Computed values

Within PET-OMAD-S (machine-learned potential), the point defect V_Ag (q = 0) (site 1 of 2) in AgS₂ (P2/c) (Ag-rich limit, 24-atom supercell) is found to have a defect formation energy of 1.24 eV.

Within HSE06, the point defect V_Sb (q = 0) (site 2 of 3) in ordered GaP₀.₁₂₅As₀.₅Sb₀.₃₇₅ (R3m) (48-atom simulation cell) (remark: doubtful: the moment doesn't fit the electron count, so bands are partly filled on this k-mesh) is found to have a theoretical gap between filled and empty levels of 0.000 eV, a net spin moment of the cell of 1.5 μB and a largest spin moment on one atom of 0.159 μB.

Within HSE06, CoPdGe₄ (R3̄m) is found to have a density of states within about 0.4 eV of the Fermi level of 0.256 states/eV per atom.

Within r²SCAN+SOC, a MoNiSi(0 1 0) slab (Pnma) (slab thickness = 9.0 Å) is found to have a density of states within about 0.2 eV of the Fermi level of 0.577 states/eV per atom.

an IrGa₂(101̄0) slab (P6̄2m) (slab thickness = 6.1 Å) was studied in LDA (remark: doubtful), where its density of states within about 0.2 eV of the Fermi level equals 0.594 states/eV per atom.

ordered Ga₀.₂Al₀.₈As₀.₄Sb₀.₆ (R3m) was studied in r²SCAN, where its lattice constant a equals 4.224 Å and its lattice constant c equals 51.72 Å.

Within r²SCAN, a (100)-cut slab of Fe₃Ir (approximately 8 Å in thickness, {0001}-oriented in the parent hexagonal frame, cobalt in place of the outermost iron) (remark: doubtful) is found to have a net moment of 1.84 μB/atom.

Within PBEsol, a Cd₂ZnS₂Te(112̄0) slab (P3m1) (slab thickness = 10.4 Å) is found to have an ionization energy of 5.22 eV.

The point defect Br_Te (8-fold site) in Ni₆SbTe₂ (I4mm) (substituted fraction x = 1/8) was studied in PBEsol, where its density of states within about 0.4 eV of the Fermi level equals 0.765 states/eV per atom.

Within PBEsol, the point defect Mo_W (site 3 of 3) in W₅Al₂C₃ (R3̄m) (substituted fraction x = 1/20) (remark: doubtful: the cells may differ in a second way, such as a distortion that only some of them made, so their differences needn't come from the stated change) is found to have a substitution energy of -0.66 eV.

B11 TiAg (P4/nmm) was studied in PBEsol, where its volume equals 16.6 Å³/atom. When TiAg (P4/mmm) is measured, the volume is 17.17 Å³/atom (diffraction).

Within PBEsol+DMFT, the point defect Zn_Ga in Sc₃RuGa₂Al₃ (P31m) (substituted fraction x = 1/6) is found to have a largest lasting moment of a d shell in the paramagnet of 0.066 μB and a largest instantaneous moment of a d shell of 1.421 μB.

Within PET-OMat-S (machine-learned potential), MgAgCl₃ (P3̄1m) is found to have a lowest optical phonon at the zone centre (negative if imaginary) of 44.65 cm⁻¹.

The point defect Si_Al in TiAl₂Br₈ (C2/c) (substituted fraction x = 1/8) was studied in r²SCAN+D3(BJ), where its lattice constant a equals 18.25 Å, its lattice constant b equals 7.866 Å, its lattice constant c equals 12.48 Å, its mean distance from the doped site to its 4 nearest neighbours equals 2.611 Å and its change in volume per atom equals 1.570 %.

Within HISS, a L21 ScCu₂Ga(1 1 0) slab (slab thickness = 10.8 Å) is found to have a density of states within about 0.2 eV of the Fermi level of 0.341 states/eV per atom.

Within rev-vdW-DF2, a WHg₂TlF₆(0 0 1) slab (Immm) (slab thickness = 9.7 Å) is found to have a density of states within about 0.2 eV of the Fermi level of 1.564 states/eV per atom.

The (100) surface of SrMg2Ir2 (I4/mmm) (13.1 Å film) was studied in N12, where its work function equals 3.48 eV.

Within r²SCAN+rVV10, SnGe7Te4 (Cm) is found to have a longitudinal speed of sound in a polycrystal of 3.387 km/s, a transverse speed of sound in a polycrystal of 1.920 km/s and an elastic Debye temperature of 207.7 K.

Bi4Al3GaO12 (P2) was studied in HSE06, where its theoretical band gap equals 3.44 eV.

Within PBEsol, the point defect Br_Te in USbTe (P4/nmm) (substituted fraction x = 1/8) is found to have a lattice constant a of 4.243 Å, a lattice constant c of 8.822 Å, a mean distance from the doped site to its 5 nearest neighbours of 3.120 Å and a change in volume per atom of -0.269 %.

Within LAK, half-Heusler MnAuSb is found to have a density of states within about 0.4 eV of the Fermi level of 0.258 states/eV per atom, a spin polarisation near the Fermi level of -20.12 % and a largest spin moment on one atom of 4.422 μB. In experiments on it, the ordered moment is 4.2 μB (for Mn).

Within r²SCAN+D3(BJ)-ATM, ordered Ga₀.₅Al₀.₅As₀.₅Sb₀.₅ (P4̄m2) is found to have a theoretical widest gap near the Fermi level of 0.860 eV and a theoretical gap between filled and empty levels of 0.860 eV.

Within PBEsol, the point defect Hf_Zr (q = 0) (site 1 of 5) in HfZr₁₂Zn₃ (P4/mmm) (32-atom host supercell, chemical potentials taken from the elemental phases) is found to have a defect formation energy of 0.00 eV.

Within PBEsol, Ge₅Si (P2₁/m) is found to have a bulk modulus of 73 GPa.

a Mn₂FePdNi₂(1 1 0) slab (P4mm) (slab thickness = 5.8 Å) was studied in r²SCAN+rVV10, where its density of states within about 0.2 eV of the Fermi level equals 0.529 states/eV per atom, its spin polarisation near the Fermi level equals -39.82 % and its largest spin moment on one atom equals 4.250 μB.

Sb substituting for As in In3AsSSe2 (Pmn21) (1 in 4) was studied in r²SCAN, where its lattice constant a equals 4.170 Å, its lattice constant b equals 16.74 Å, its lattice constant c equals 5.991 Å, its mean distance from the doped site to its 4 nearest neighbours equals 2.768 Å and its change in volume per atom equals 2.005 %.

Within r²SCAN+D3(BJ)-ATM, a Mg₅Zn₄(1 0 0) slab (I4/mmm) (slab thickness = 4.4 Å) is found to have a density of states within about 0.2 eV of the Fermi level of 0.463 states/eV per atom.

a Pt₅Cu₆Zn(0 0 1) slab (Immm) (slab thickness = 17.1 Å) was studied in PBEsol, where its surface energy equals 2.05 J/m2.

Within SevenNet-l3i5 (machine-learned potential), ordered SnTe₀.₂₅Se₀.₇₅ (Pm3̄m) is found to have a volume of 29.0 Å³/atom.

Within PBEsol, the point defect Cu_Pt (site 2 of 3) in Sr₂Pt₄Zn₃Al (P4̄m2) (5% Cu doping) is found to have a density of states within about 0.4 eV of the Fermi level of 0.354 states/eV per atom.

Within SevenNet-l3i5 (machine-learned potential), a neutral Mo interstitial in Mo2VReTe8 (Imm2) (24-atom cell, from the pure elements) (remark: doubtful: it includes the strain energy of another functional's geometry) is found to have a defect formation energy of 0.51 eV.

Within rev-vdW-DF2, a neutral La vacancy (12-fold site) in La2Pd5Ge2 (P4/mmm) (36-atom cell, from the pure elements) (remark: doubtful: it includes the strain energy of another functional's geometry) is found to have a defect formation energy of 4.24 eV.